## Zr3Mo3Ge2Si (P-62m), on the lattice of Zr3Ru3Ge2Si
HSE06 results
computed electronic band gap: 0.00 eV

## rutile NbO2
LAK results
computed electronic band gap: 0.00 eV
experiment: NbO2 (I41/a): band gap = 0.88 eV

## Li7Pt (Fm-3m)
HSE06 results
computed electronic band gap: 0.00 eV

## C6H12N2S4 (P-1)
mTASK results
computed electronic band gap: 1.07 eV

## InCu2BTe4 (I-4)
HSE06 results
computed electronic band gap: 1.57 eV

## BiPt3Sb2 (Cmcm)
PBEsol results
computed electronic band gap: 0.00 eV

## GaCdZnLiSe4 (I-4), +1.5% (110) biaxial strain
B1WC results
computed electronic band gap: 2.28 eV

## WV6 (R-3)
PBEsol results
computed electronic band gap: 0.00 eV

## Co2CdAsP (I4mm)
HISS results
computed electronic band gap: 0.00 eV

## NbSe2 (P42/mnm)
HSE06 results
computed electronic band gap: 0.00 eV
experiment: NbSe2 (P63/mmc): band gap = 0 eV (a metal, no gap)

## CdZnHgMgS4 (Cm)
PBEsol results
computed electronic band gap: 1.00 eV

## PdMoWV (P4/nmm)
r2SCAN+SOC results
computed electronic band gap: 0.00 eV

## Ag2CrS2F (P-3m1), spins parallel
r2SCAN results
computed electronic band gap: 0.79 eV

## TiCu2Se2Te (Imm2), at the lattice parameters of Cu2SnSe2Te
rev-vdW-DF2 results
computed electronic band gap: 0.32 eV

## GaCo3 (Cmcm), ferromagnetic configuration
HISS results
computed electronic band gap: 0.00 eV

## Al4ZnY (F-43m), at the lattice parameters of YMgAl4
HSE06 results
computed electronic band gap: 0.00 eV

## Pd2CrO6 (C2/m), (010)-layered antiferromagnetic order
r2SCAN+rVV10 results
computed electronic band gap: 0.00 eV

## B8 BaO, -2.4% biaxial strain in (11-20), no Poisson relaxation
WC results
computed electronic band gap: 2.32 eV
experiment: unstrained BaO (Fm-3m): band gap = 3.8 eV

## Ga7AlN8 (Cm), at 8 GPa
r2SCAN results
computed electronic band gap: 2.82 eV

## Hf2BiNaO6 (C2/m)
HSE06 results
computed electronic band gap: 4.32 eV

## Nb2TaSiC4 (P3m1), ordered, space group P3m1, 10% unlike pairs
BEEF-vdW results
computed electronic band gap: 0.00 eV

## Mg2YSbO6 (R3)
DD-PBE0 results
computed electronic band gap: 6.15 eV

## Bi2SrO6 (P-31m), under uniaxial strain of +2% in the [11-20] direction
DD-r2SCANH results
computed electronic band gap: 3.35 eV
experiment: unstrained Bi2SrO6 (P-31m): optical gap = 1.93 eV (diffuse reflectance)

## BiSbSe3 (Pm)
HSE06 results
computed electronic band gap: 0.87 eV